Simulation summary

Cs₂CrF₅ in P4/mmm by PET-OMat-S (machine-learned potential) → θD^el 209.4 K
C₂₄H₁₂ in P2₁/c, at 2 GPa by HISS → theoretical smallest direct gap 3.152 eV [experiment: C24H12 (P21/c): optical gap = 2.8 eV (film, 100 nm, electron energy-loss spectroscopy)]
C₂H₆O₆ in P2₁/c by HSE06+D3 → theoretical smallest direct gap 5.530 eV
In₂Ga₂SeTe₃ in R3m, (0001) in-plane biaxial strain of -3.6% by AM05 (remark: doubtful) → mean density of states in a window of roughly ±0.2 eV centred on EF 0.335 states/eV per atom
Y8Pd in P-62m, -2.4% biaxial strain in the (0001) plane by MACE-MPA-0 (machine-learned potential) → V/N 29.4 Å³ per atom
RhFe₇ in Fm-3m, lattice parameters set to RhNi₇ values by r2SCAN+rVV10 → mean density of states in a window of roughly ±0.2 eV centred on EF 0.799 states/eV per atom, spin polarization near the Fermi level -64.54 %, highest spin moment of any atom 2.844 μB
SrLaZn₂Si₂ in P-3m1, (0001) in-plane biaxial strain of +2.25% by SevenNet-l3i5 (machine-learned potential) → V/N 23.9 Å³ per atom
C₂₈H₂₀N₂O₂S₂ in P2₁/c, at 2 GPa by r2SCAN+D3(BJ) → lowest optical-branch frequency at the BZ center (negative for an imaginary mode) 40.50 cm⁻¹
RhCo₃ in P-6m2, uniaxially strained by +0.5% along [0001] by PBEsol → mean transverse strain ε_trans -0.109 %
C₇H₃F₂As in P2₁/m by r2SCAN+D3(BJ) → V/N 13.3 Å³ per atom
Mo₆AlSi in P4/mmm by PET-OMAD-S (machine-learned potential) → V/N 14.9 Å³ per atom
C₆H₅NO₃ in P2₁/m, at 1 GPa by rVV10 → mh* (harmonic average over directions) 2.241 m_0
CaGd₂Zn₆ in P6/mmm by MACE-MPA-0 (machine-learned potential) (remark: without LO-TO splitting) → highest optical phonon frequency at Γ 161 cm⁻¹
Cs2K2ZrSe4 in C222 by TPSS (remark: doubtful: it includes the strain energy of another functional's geometry) → formation energy per atom -1.32 eV/atom
Ba₂SiS₄ in Ama2, lattice parameters set to Sr₂SiS₄ values by LDA (remark: doubtful) → mh* (harmonic average over directions) 0.686 m_0
In₂CS in I-42d by LDA → theoretical smallest direct gap 0.755 eV